First-principles data

| Formula | Symmetry | System | Theory | Remark | Result | expt. |
|---|---|---|---|---|---|---|
| MnFe₂CoNi₈ | Pmm2, orthorhombic | uniaxial [010] strain of +2.4%, laterally clamped | PBE | - | density of states within about 0.4 eV of the Fermi level 0.853 states/eV per atom; spin polarisation near the Fermi level -39.99 %; largest spin moment on one atom 3.334 μB; energy relative to the unstrained cell 5.306 meV/atom; uniaxial stress, positive in tension 6.211 GPa | - |
| ordered SnS₁.₅Se₀.₅ | P3m1, trigonal | at 1.5 GPa | PBE+D3(BJ) | - | volume 21.6 Å³ per atom | - |
| ScVPSb | P6₃mc, hexagonal | at 10 GPa | PW91 | doubtful | density of states within about 0.2 eV of the Fermi level 0.279 states/eV per atom | - |
| La2RuAlO6 | P4/mmm | - | PET-OMat-S (machine-learned potential) | - | bulk modulus 186 GPa | - |
| ordered InTa₀.₅Nb₀.₅P₂I₂ | - | two-dimensional (2D) nanosheet | LDA | - | calculated smallest direct gap 0.305 eV | - |
| 3R-TaSe₂ | R3m, rhombohedral | R3m configuration 1 prior to optimization | PBE+D3(BJ) | - | formation energy -0.81 eV per atom | - |
| MgNd | P4/mmm | +1% biaxial strain in the (001) plane | PBEsol | doubtful: the cell may not be fully relaxed | lattice constant c 3.915 Å; density 4.781 g/cm³; mean distance to the nearest neighbour 3.363 Å; shortest distance from Mg to its first shell of neighbours 3.363 Å; longest distance from Mg to its first shell of neighbours 3.363 Å; strain normal to the (001) plane -0.092 % | - |
| ordered Ge₀.₅Si₀.₅O₂ | F4̄3m, cubic | - | r2SCAN | - | mean electron effective mass 0.50 electron masses | - |
| HfW₂MoN₄ | P3̄m1, trigonal | biaxial ε_∥ = -1.2%, (112̄0) plane | r2SCAN | - | strain normal to the (11-20) plane 0.943 % | - |
| perovskite YGaO₃ | Pnma, orthorhombic | - | PBEsol | - | mean electron effective mass 0.46 electron masses | - |
| pyrargyrite Ag₃SbS₃ | - | at 0.5 GPa | HSE06 | - | calculated band gap 1.65 eV | Ag3SbS3 (pyrargyrite, R3c) at ambient pressure: band gap = 1.8 eV |
| Ta2Rh | I4/mcm | - | BLYP | - | density of states within about 0.2 eV of the Fermi level 0.820 states/eV per atom | - |
| MgZn₂O₃ | Imm2, orthorhombic | - | r2SCAN | - | calculated band gap 1.98 eV | MgZn2O3 (alloy, P63mc): band gap = 3.99 eV (film, optical transmission) |
| MoSSe | P3̄m1, trigonal | P3̄m1 site ordering, fraction of unlike pairs = 25% | LDA | doubtful: it includes the strain energy of another functional's geometry | formation energy -0.91 eV per atom | - |
| ReFePtNi | Pmmm | - | SevenNet-l3i5 (machine-learned potential) | not the ground state; doubtful: it relaxed to a cell whose proportions differ from the given one's by over 8% | formation energy -0.01 eV per atom | - |
| InBGaAl2As5 | R3m | - | PBEsol | - | volume 22.0 Å³ per atom | - |
| ordered In₀.₅Ga₀.₅S₀.₅Te₀.₅ | Pm, monoclinic | biaxial ε_∥ = +2.4%, (001) plane | r2SCAN | - | calculated band gap 1.07 eV | - |
| HfCl₄ | P2/c, monoclinic | - | PET-OMAD-S+D3(BJ) (machine-learned potential) | - | volume 25.4 Å³ per atom | volume = 27.35 Å³/atom (diffraction) |
| wurtzite CdS | P6₃mc, hexagonal | biaxial ε_∥ = +2%, (0001) plane | PBEsol | - | energy relative to the unstrained cell 5.294 meV/atom; mean in-plane stress, positive in tension 1.849 GPa | - |
| ordered W₀.₅Mo₀.₅S₁.₅Se₀.₅ | Cm, monoclinic | biaxial ε_∥ = -3%, (100) plane | PET-MAD-S 1.6+D3(BJ) (machine-learned potential) | - | volume 17.6 Å³ per atom | - |
| LaScO3 | P2/m | - | PBE | - | hole mass (harmonic mean over directions) 1.534 m_e | - |
| ordered InP₀.₅As₀.₅ | P3m1, trigonal | uniaxial strain ε = -1.5% along [0001] | PBEsol | - | calculated band gap 0.15 eV | - |
| WTiO₄ | Pmmm, orthorhombic | biaxial ε_∥ = -1.5%, (100) plane | PBEsol | - | density of states within about 0.4 eV of the Fermi level 0.478 states/eV per atom; energy relative to the unstrained cell 6.649 meV/atom; mean in-plane stress, positive in tension -6.205 GPa | - |
| NaInBr₄ | P3m1, trigonal | - | HSEsol | - | calculated smallest direct gap 0.422 eV | - |
| SnCd₂Se₂Te | P3̄m1, trigonal | lattice fixed to that of SnGe₂Se₂Te | PBE | - | density of states within about 0.2 eV of the Fermi level 0.128 states/eV per atom | - |
| CsSb | P6₃/mmc, hexagonal | - | r2SCAN | - | density 2.819 g/cm³; mean distance to the nearest neighbour 3.777 Å; lattice constant a 6.772 Å; lattice constant c 7.554 Å; shortest distance from Cs to another atom 3.777 Å | CsSb (P212121): density = 4.58 g/cm³ (X-ray) |
| Ag2NiCr3O8 | R-3m | - | r2SCAN | - | calculated gap between filled and empty bands at the mesh's k-points, which can be wider than the band gap (0 if under 0.1 eV) 0.00 eV | - |
| ordered Mg₀.₂Zn₀.₈O | I4̄, tetragonal | biaxial ε_∥ = +1%, (001) plane | PBEsol | - | calculated band gap 1.07 eV | Mg0.2Zn0.8O (wurtzite, P63mc): band gap = 3.58 eV (film, 300 K, UV-Vis transmittance and reflectance) |
| CuAlSn₂P₄ | I4̄, tetragonal | - | mBJ | - | calculated band gap 1.22 eV | - |
| stannite Cu₂ZnSnS₄ | - | biaxial ε_∥ = +2.25%, (110) plane | PBEsol | - | strain normal to the (110) plane -1.737 % | - |
| B2 CoGa | Pm-3m | -3.6% uniaxial strain along [110], other dimensions held | WC | - | density of states within about 0.2 eV of the Fermi level 0.594 states/eV per atom; mean Fermi velocity 2.780 10⁵ m/s | - |
| AlLaFe₂O₆ | R3, rhombohedral | - | PBEsol | - | mean electron effective mass 2.02 electron masses | - |